First-principles data

| formula | space group | method | formation energy [eV per atom] | experimental value |
|---|---|---|---|---|
| monoclinic SrAl2O4 | - | r²SCAN+rVV10 | -3.36 | formation enthalpy -2338.9 kJ/mol (298 K) |
| PbO | P4/ncc, No. 130 | HSE06+D3 | -1.02 | PbO (β (yellow)): formation enthalpy -51.94 kcal/mol (298 K) |
| Ca4Mg31Al6 | P321, No. 150 | r²SCAN | -0.05 | - |
| Zr15N16 | P-6m2, No. 187 | r²SCAN | -1.90 | - |
| RaYPd4Ge2Si2 | P4/mmm, No. 123 | r²SCAN | -0.77 | - |
| FeO(OH) | P-1, No. 2 | r²SCAN+U | -1.42 | FeO(OH) (goethite, Pnma): formation enthalpy -133.85 kcal/mol (298 K) |
| Ca7Cu8NiO16 | Fmm2, No. 42 | r²SCAN+U | -1.88 | - |
| LiRa2PO2N2 | Cmc21, No. 36 | r²SCAN+rVV10 | -1.87 | - |
| TlCa15YSi7O32 | Pm, No. 6 | PBE0 | -3.07 | - |
| NaBa2SrCdAsS3 | R3m, No. 160 | r²SCAN | -1.76 | - |
| Pd6Ge5Sb | P21/m, No. 11 | r²SCAN | -0.40 | - |
| Co3Ta2Te10 | C2/m, No. 12 | r²SCAN+rVV10 | -0.26 | - |
| Tl2Nb3HS6 | P63/mcm, No. 193 | r²SCAN | -1.04 | - |
| ordered Sc0.25In0.25Ga0.5N | Pc, No. 7 | r²SCAN | -0.79 | - |
| Na4Si3B3O12I | P-43n, No. 218 | r²SCAN+rVV10 | -2.62 | - |
| ThNbGe | P4/nmm, No. 129 | r²SCAN | -0.61 | - |
| Li3N | P63/m | HSE06 | -0.34 | Li3N (P6/mmm): formation enthalpy -164.56 kJ/mol (298 K) |
| AgCuZnSiS4 | I-4 | HSEsol | -0.65 | - |
| FeNi2Ir2 | R-3m, No. 166 | r²SCAN | 0.05 | - |
| Co4Ge3As | Pmn21, No. 31 | r²SCAN | -0.12 | - |
| InSBr | R3m, No. 160 | HSE06+D3 | -0.82 | - |
| RbAuO2 | Cmcm, No. 63 | r²SCAN | -0.89 | - |
| ZrZnSb2 | Pmmn | r²SCAN | -0.48 | - |
| Sr2PtAuC8 | P-6m2, No. 187 | r²SCAN | -0.27 | - |
| HfGe2O6 | C2/c, No. 15 | HSE06 | -2.33 | - |
| CuMg4O5 | Pnnm | r²SCAN | -2.50 | - |
| BaSrPd | Pnma | r²SCAN | -0.41 | - |
| Sr15Ag4O24 | P2, No. 3 | r²SCAN | -2.11 | - |
| α-VO(SO4) | P4/n | r²SCAN+U+rVV10 | -1.90 | VO(SO4) (phase not stated): formation enthalpy -1309 kJ/mol, or -1.938 eV/atom (298 K) |
| TlV3O9 | C2/c, No. 15 | r²SCAN | -2.16 | - |
| L12 PtCu3 | - | r²SCAN | -0.16 | formation enthalpy -43.19 kJ/mol (powder, direct synthesis calorimetry) |
| CsHf20HTe8 | Pmm2, No. 25 | r²SCAN+rVV10 | -0.49 | - |